formula; symmetry; system; method; result; experiment
ordered CsSn2Cl2.5Br2.5; Cm; -2.4% uniaxial strain along [100]; GGA-PBE; "a 11.78 Å; lattice parameter b 15.89 Å; c 8.447 Å; density 3.862 g/cm^3; mean distance to the closest neighbouring atom 2.830 Å; shortest Cs–X distance (X in the first shell) 3.670 Å"; -
AlFeLa2O6; P4/mmm; -; GGA-PBE; "a 3.818 Å; c 7.712 Å; density 6.745 g/cm^3; mean distance to the closest neighbouring atom 2.063 Å; shortest Fe–X distance (X in the first shell) 1.909 Å; longest Fe–neighbour distance in the first coordination sphere 1.961 Å"; -
Cu4AgPt; Pm; -; GGA-PBEsol; "a 4.424 Å; lattice parameter b 2.738 Å; c 6.415 Å; density 11.96 g/cm^3; mean distance to the closest neighbouring atom 2.544 Å; angle between the a and c axes of the conventional cell 95.38 degrees"; -
Cu2O; Pn-3m; +3% uniaxial strain along [111]; GGA-PBEsol; "a 4.233 Å; density 6.272 g/cm^3; mean distance to the closest neighbouring atom 1.834 Å; shortest O–X distance (X in the first shell) 1.833 Å; longest O–neighbour distance in the first coordination sphere 1.836 Å; mean ε_trans -1.484 %"; "unstrained Cu2O (Pn-3m): a = 4.27 Å (diffraction); unstrained Cu2O (cubic, Pn-3m): density 6 g/cm³"
Co2InAsO6; R3; -; PBE+U; "a 5.225 Å; c 13.86 Å"; -
Cd6ZnS7; I-4m2; -; DFT-LDA; "a 4.022 Å; c 40.18 Å; density 4.926 g/cm^3; mean distance to the closest neighbouring atom 2.460 Å"; -
MoTiN; I41md; -1.6% biaxial strain in the (001) plane; GGA-PBE; "a 4.162 Å; c 8.414 Å; density 7.192 g/cm^3; mean distance to the closest neighbouring atom 2.053 Å; shortest Ti–X distance (X in the first shell) 2.043 Å; longest Ti–neighbour distance in the first coordination sphere 2.082 Å"; -
wurtzite InP; -; +0.8% uniaxial strain along [1-100]; GGA-PBEsol; "a 4.172 Å; c 6.800 Å; density 4.751 g/cm^3; mean distance to the closest neighbouring atom 2.546 Å; shortest P–X distance (X in the first shell) 2.546 Å; longest P–neighbour distance in the first coordination sphere 2.552 Å"; "InP (P63mc): a = 4.142, c = 6.801 Å (nanostructure, X-ray diffraction); unstrained InP (F-43m): density 4.79 g/cm³ (theoretical density)"
NiFe4; C2/m; -; GGA-PBE; "a 8.436 Å; lattice parameter b 2.472 Å; c 6.259 Å; density 8.078 g/cm^3; mean distance to the closest neighbouring atom 2.468 Å; angle between the a and c axes of the conventional cell 117.3 degrees"; -
Sc2CS; P3m1; -2.25% biaxial strain in the (0001) plane; GGA-PBE; "a 3.717 Å; c 6.543 Å; density 2.842 g/cm^3; mean distance to the closest neighbouring atom 2.201 Å; shortest C–X distance (X in the first shell) 2.052 Å; longest C–neighbour distance in the first coordination sphere 2.230 Å"; -
TiMo3Se4Te4; Pm; +1.2% biaxial strain in the (001) plane; rev-vdW-DF2; "a 6.255 Å; lattice parameter b 3.478 Å; c 13.22 Å; density 6.793 g/cm^3; mean distance to the closest neighbouring atom 2.620 Å; shortest Ti–X distance (X in the first shell) 2.526 Å"; -
β-tin Si; I41/amd; -1.2% uniaxial strain along [110]; GGA-PBEsol; "a 4.740 Å; c 2.656 Å; density 3.126 g/cm^3; mean distance to the closest neighbouring atom 2.461 Å; shortest Si–X distance (X in the first shell) 2.461 Å; longest Si–neighbour distance in the first coordination sphere 2.656 Å"; unstrained Si (phase not stated): density 2.33 g/cm³ (p+ diffused layer)